Computed values

According to r2SCAN, Ge2N2O (Imm2) (+0.8% equibiaxial strain in (001)) has a theoretical lowest direct band-gap energy E_dir of 3.403 eV.

According to LAK, Cs4TlBr5 (I4) (+1% biaxial strain in the (001) plane, other dimensions held) has a theoretical lowest direct band-gap energy E_dir of 4.311 eV.

According to PBEsol, ordered SrS0.2Se0.8 (I4/mmm) (under 4 GPa pressure) has a theoretical lowest direct band-gap energy E_dir of 1.916 eV.

According to SOGGA11, chromium diphosphide (P63/mmc) has a theoretical lowest direct band-gap energy E_dir of 0.364 eV.

According to revM06, Fr2NbSeBr5 (I4mm) has a theoretical lowest direct band-gap energy E_dir of 4.212 eV.

At the revPBE0 level, LiIrSe2 (R-3m) (+3% equibiaxial strain in (11-20)) shows a theoretical lowest direct band-gap energy E_dir of 2.570 eV.

At the TASK level, Cu2GeO3 (Cc) shows a theoretical lowest direct band-gap energy E_dir of 0.730 eV.

According to HSE06, Al4PAs2Sb (R3m) has a theoretical lowest direct band-gap energy E_dir of 1.379 eV.

At the rVV10 level, AsSeCl (C2/m) (at 3 GPa) shows a theoretical lowest direct band-gap energy E_dir of 1.280 eV.

At the WC level, CsLuSTe (R3m) shows a theoretical lowest direct band-gap energy E_dir of 1.601 eV.

According to mBJ, aluminium monoxycarbide (P-4m2) (-1% equibiaxial strain in (001)) has a theoretical lowest direct band-gap energy E_dir of 2.308 eV.

According to HSE06, Sn2Ge3SeTe4 (R3m) has a theoretical lowest direct band-gap energy E_dir of 0.739 eV.

In experiments on unstrained AgAlS2 (I-42d), the band gap is 3.13 eV (single crystal, room-temperature gap). At the MN15-L level, chalcopyrite silver thioaluminate (ε_[001] = -1%, uniaxial) shows a theoretical lowest direct band-gap energy E_dir of 2.878 eV.

According to GW (G₀W₀@HSE06), HgTl2PbCl4 (C2/m) (-3% equibiaxial strain in (100)) has a theoretical lowest direct band-gap energy E_dir of 3.947 eV.

According to HISS, Li5NBr2 (Immm) (under 4 GPa pressure) has a theoretical lowest direct band-gap energy E_dir of 4.148 eV.

At the HSE06 level, magnesium boronitride (P63/m) (under 12 GPa pressure) shows a theoretical lowest direct band-gap energy E_dir of 4.178 eV.